Simulation summary

Calculations on In8AlGaP6Sb4 (C2) with HSE06 yield a volume of 28.0 Å³/atom.
Calculations on MnFe2Ni5 (Cmmm, no. 65) with MACE-MPA-0 (machine-learned potential) yield a formation energy of -0.06 eV/atom.
Calculations on Ti3C2N (Immm, no. 71) (at p = 6 GPa) with PBEsol yield a density of states within about 0.2 eV of the Fermi level of 0.256 states/eV per atom.
Calculations on scandium oxide fluoride (ScOF) (R-3m, no. 166) with PBEsol yield a shear modulus (Hill average) of 64.96 GPa, a Young's modulus (Hill average) of 171.2 GPa, an elastic constant C11 of 266.2 GPa, an elastic constant C12 of 116.4 GPa and an elastic constant C13 of 124.1 GPa.
Calculations on ruthenium tetraoxide (RuO4) (C2/c, no. 15) (biaxial ε∥ = +2%, (001) plane) with HSE06+D3(BJ) yield a calculated band gap of 3.52 eV.
Calculations on HfSn2S4Se2 (C2/m, no. 12) with PET-MAD-S 1.6+D3(BJ) (machine-learned potential) (remark: without LO-TO splitting) yield a highest zone-center phonon frequency of 335 cm-1.
With PET-MAD-S 1.6+D3(BJ) (machine-learned potential), we obtain for KCoO2 (R-3m, no. 166) a shear modulus (Hill average) of 89.21 GPa, a Young's modulus (Hill average) of 222.3 GPa, an elastic constant C11 of 298.9 GPa, an elastic constant C12 of 76.82 GPa, an elastic constant C13 of 67.23 GPa and an elastic constant C33 of 292.3 GPa.
Experimentally, unstrained CdO (Fm-3m) has an optical gap of 2.5 eV (direct). With vdW-DF3-opt2, we obtain for cadmium monoxide (CdO) (Fm-3m, no. 225) ([001] axis strained uniaxially by -3%) a calculated band gap of 0.00 eV.
With HSE06+D3(BJ), we obtain for C46H26Br6N8O12 (P-1) (at 1 GPa) a calculated band gap of 2.22 eV.
Calculations on La2Pd4Al3Si (P-4m2, no. 115) with r²SCAN+SOC yield a volume of 19.4 Å³/atom.
Calculations on Hf5MoRu4 (P4/mmm) with r2SCAN yield a density of states within about 0.2 eV of the Fermi level of 0.431 states/eV per atom, a shear modulus (Hill average) of 97.19 GPa, a Young's modulus (Hill average) of 250.8 GPa, an elastic constant C11 of 361.8 GPa, an elastic constant C12 of 133.5 GPa and an elastic constant C13 of 109.2 GPa.
Calculations on ordered Zr0.5Ti0.5Te2 (P2/m, no. 10) ([001] axis strained uniaxially by -2%) with v2-sregTM (remark: doubtful) yield a density of states within about 0.2 eV of the Fermi level of 0.334 states/eV per atom.
Calculations on Mg4PdZn2 (R-3m, no. 166) with HSE06 yield a formation energy of -0.27 eV/atom.
With TM, we obtain for MoCr3Al2C2 (P3m1, no. 156) a calculated band gap of 0.00 eV.
With PBEsol, we obtain for ScTiRu6B (P4_2/mmc, no. 131) a reflectance at 589 nm of 59.76 %, an extinction coefficient at 589 nm of 3.835, a refractive index at 193 nm of 1.088 and an extinction coefficient at 193 nm of 2.211.
With DD-RSH-CAM, we obtain for BaReF6 (R-3, no. 148) a net magnetic moment of 0.38 μB/atom.
With PBE0, we obtain for Sr2LuSbO6 (C2/m) a calculated band gap of 6.17 eV.
Calculations on Mg2Co2Si3 (C2/m) with PET-OMat-S (machine-learned potential) (remark: without LO-TO splitting) yield a highest zone-center phonon frequency of 422 cm-1.
With r²SCAN+rVV10, we obtain for WNb3S7Te (Pm) a shortest distance from S to its first shell of neighbours of 2.397 Å and a longest distance from S to its first shell of neighbours of 2.493 Å.
With AM05, we obtain for tetragonal TiRh a density of states within about 0.2 eV of the Fermi level of 1.248 states/eV per atom and a mean Fermi velocity of 3.558 10⁵ m/s.
Calculations on VInO3 (P6_3/mmc, no. 194) (in the VGaO3 lattice) with LDA yield a density of states within about 0.2 eV of the Fermi level of 0.823 states/eV per atom, a spin polarisation near the Fermi level of 99.16 % and a largest spin moment on one atom of 1.544 μB.
Calculations on NbAu2Co (P4/mmm, no. 123) with vdW-DF-cx yield a net magnetic moment of 0.26 μB/atom.
With rev-vdW-DF2, we obtain for ordered CrS1.5Se0.5 (P3m1, no. 156) (remark: doubtful: the gap is so narrow that the bands may be inverted) a mean electron effective mass of 1.28 m_e.
In the lab, Cu2ZnSiS4 (Pc) shows a = 6.134 Å (synchrotron powder X-ray diffraction, on the paper's own axes). In the lab, unstrained Cu2ZnSiS4 (orthorhombic, Pmn21) shows a density of 3.94 g/cm³. With HSE06, we obtain for Cu2ZnSiS4 (Pc) (-1.5% biaxial strain in the (001) plane) a lattice constant a of 6.050 Å, a lattice constant b of 6.311 Å, a lattice constant c of 9.662 Å, a density of 4.023 g/cm³, a mean distance to the nearest neighbour of 2.193 Å and a shortest distance from S to its first shell of neighbours of 2.125 Å.
With r²SCAN-L, we obtain for InSbS2 (R3m, no. 160) a calculated smallest direct gap of 0.728 eV.
Calculations on C6H6BrN (P2_1/m, no. 11) (at p = 3 GPa) with PBEsol+D3 yield a mean electron effective mass of 2.84 m_e.
Calculations on Ti3MoCo3Al (P-6m2, no. 187) with vdW-DF-C09 yield a density of states within about 0.2 eV of the Fermi level of 0.985 states/eV per atom.
Calculations on C10H12N2 (P2_1/c, no. 14) (at p = 1.5 GPa) with rVV10 yield a calculated band gap of 3.70 eV.
Calculations on Zr3TaC2N2 (R-3m, no. 166) with PET-OMat-S (machine-learned potential) yield a volume of 12.1 Å³/atom.
With PBEsol, we obtain for Au2CuSn (Fm-3m, no. 225) (at p = 4 GPa) a volume of 16.8 Å³/atom.
With PBEsol, we obtain for MoRu4Co3 (Cmm2) (at 1.5 GPa) a volume of 12.3 Å³/atom.
Experimentally, unstrained InGaO3 (β-Ga2O3 type, C2/m) has a band gap of 3.3 eV (approximate). With mTASK, we obtain for InGaO3 (P6_1, no. 169) ([0001] axis strained uniaxially by -3%) a calculated band gap of 4.00 eV.